[vdW-DF3-opt2] cubic MgScIrNi (F-43m, #216), (110) face, 11.0 Å film: density of states N(E) averaged over approximately EF ± 0.2 eV = 0.507 states/eV per atom
[DFT (r2SCAN)] tetragonal Ir5ZnAl4 (P4/mmm, #123), germanium replacing aluminum (8-fold site), 1 in 16: density of states N(E) averaged over approximately EF ± 0.4 eV = 0.201 states/eV per atom
[DFT (r2SCAN)] Co3Ni4Al7 (P4mm), Fe substituting for Al (site 1 of 7), 7.14% Fe (remark: doubtful: the cells may be in different spin or electronic states, so their differences needn't come from the stated change): average of the 8 shortest interatomic distances from the doping site = 2.462 Å, volume change per atom = 0.344 %
[DFT (PBEsol)] TiIrAl2, thin film exposing the (100) face, about 8 Å thick, with Pt for the outermost Al: mean nearest-neighbor separation = 2.514 Å, thickness excluding van der Waals radii = 6.067 Å, nearest-neighbor distance between a substituted site and the rest of the film = 2.507 Å
[DFT (r2SCAN)] trigonal KSr2Nb3O9 (P-3m1, #164), calcium replacing strontium, 1 in 4: unit-cell parameter a = 5.677 Å, lattice parameter c = 6.935 Å, average of the 12 shortest interatomic distances from the doping site = 2.816 Å, volume change per atom = -0.956 %
[DFT (r2SCAN)] tetragonal Ca4InSb (P4/mmm, #123), (101) face, 17.2 Å film: surface energy = 0.5 J/m^2
[BEEF-vdW] orthorhombic Ti2C (Pnma, #62), (100) face, 14.9 Å film: work function φ = 2.9 eV
[r2SCAN0] orthorhombic C3N (Cmmm, #65), silicon replacing carbon (site 2 of 2), 1 in 24 (remark: doubtful: the k-mesh, or the interpolation on it, may be too coarse): theoretical width of the largest electronic gap close to EF = 0.728 eV, theoretical energy of the lowest unoccupied state relative to the highest occupied state = 0.728 eV
[vdW-DF3-opt2] orthorhombic GaAl4AsSb4 (Imm2, #44) (remark: doubtful: it includes the strain energy of another functional's geometry): ΔEf = -0.2 eV/atom
[DFT (PBEsol)] rhombohedral Li2HCl (R-3m, #166), (11-20) face, 11.6 Å film: E_vac − E_VBM = 5.3 eV
[DFT (r2SCAN)] CrAl8 (I4/mmm), neutral H interstitial, 27-atom cell, Cr-rich: formation energy = 0.9 eV
[PBEsol+DMFT] AlB2-type CrB2: maximum dynamically screened moment of a d shell in the paramagnetic state = 1.055 Bohr magnetons, maximum equal-time d-shell moment = 2.145 Bohr magnetons
[DFT (PBEsol)] Cs2CeCl6 (P-3m1): cell volume per atom = 32 A^3/atom; vs experiment: volume 32.48 Å³/atom (diffraction)
[DFT (r2SCAN)] CaV4O8 (P1), neutral O vacancy (site 7 of 8), 26-atom cell (remark: doubtful: the cells may differ in a second way, such as a distortion that only some of them made, so their differences needn't come from the stated change): largest displacement of a host atom = 1.346 Å
[r2SCAN+D3(BJ)] Sc5RhAg4 (P4/mmm), Ti substituting for Sc (next to 8 Ag), 1 in 20 (remark: doubtful: it includes the strain energy of another functional's geometry): substitutional energy = 0.9 eV
[DFT (r2SCAN)] Bi2Sb2S3Se3, Si substituting for Sb (6-fold site) in a sheet, 1 in 12: largest local magnetic moment (spin contribution) = 0.049 Bohr magnetons
[rev-vdW-DF2] Mg3AgCu2 (P4/mmm), (110) surface, 8.8 Å film: work function φ = 4.0 eV
[PET-OMat-S (machine-learned potential)] rhombohedral Ru5Ni (R32, #155) (remark: without LO-TO splitting): highest Γ-point phonon frequency = 252 cm⁻¹
[SOGGA] trigonal Cs2ThI6 (P-3m1, #164) (remark: doubtful): effective mass of electrons = 1.65 m_0
[hybrid DFT (HSE06)] orthorhombic CrRh5 (Amm2, #38): density of states N(E) averaged over approximately EF ± 0.4 eV = 0.831 states/eV per atom
[DFT (r2SCAN)] tetragonal Sr5Cu2O8 (I4/mmm, #139), barium replacing strontium (site 2 of 2), 1 in 15: substitutional energy = 0.7 eV
[DFT (PBEsol)] Ruddlesden-Popper Rb3Cd2Cl7: ΔEf = -1.6 eV/atom
[DFT (LDA)] Zn3SeTe2 (P63mc), (10-10) surface, 3.6 Å film: theoretical direct gap Eg,dir = 2.109 eV
[rev-vdW-DF2] PtSnS4 (C2/m): isotropic shear modulus μ (Hill approximation) = 27.59 GPa, VRH-averaged elastic modulus E = 68.50 GPa, Poisson's ratio νH in the Hill approximation = 0.242
[DFT (PBEsol)] Ta3S4 (P63/m): density of states N(E) averaged over approximately EF ± 0.4 eV = 0.362 states/eV per atom
[rVV10] Ag2TcI6 (R-3): minimum optical phonon frequency ω_min at the Γ point (imaginary modes negative) = 29.94 cm⁻¹
[BEEF-vdW] orthorhombic Sr5Pt2Sn (Fmmm, #69): density of states N(E) averaged over approximately EF ± 0.4 eV = 0.565 states/eV per atom
[MS-B86bl] orthorhombic Cu2HgSnS2Se2 (Fmm2, #42), chlorine replacing selenium, 25% Cl: total spin moment per cell = 0.911 Bohr magnetons, largest local magnetic moment (spin contribution) = 0.169 Bohr magnetons
[DFT (PBEsol)] MgCd4O5 (I4/m): compression modulus = 146 GPa
[r2SCAN+D3(BJ)] rhombohedral NbPo2H (R3m, #160), two-dimensional structure, 1 layer: cleavage energy Ecl = 0.5 J/m^2
[DFT (r2SCAN)] monoclinic Pt3Cu7 (C2/m, #12), (010) face, 7.5 Å film: work function φ = 5.0 eV
[DFT (r2SCAN)] orthorhombic CoCrFeO4 (Imma, #74), nickel replacing iron, 1 in 4 (remark: not the ground state): density of states N(E) averaged over approximately EF ± 0.4 eV = 0.387 states/eV per atom, spin polarization ratio near the Fermi energy = 9.05 %, total spin moment per cell = 40.34 Bohr magnetons, largest local magnetic moment (spin contribution) = 3.872 Bohr magnetons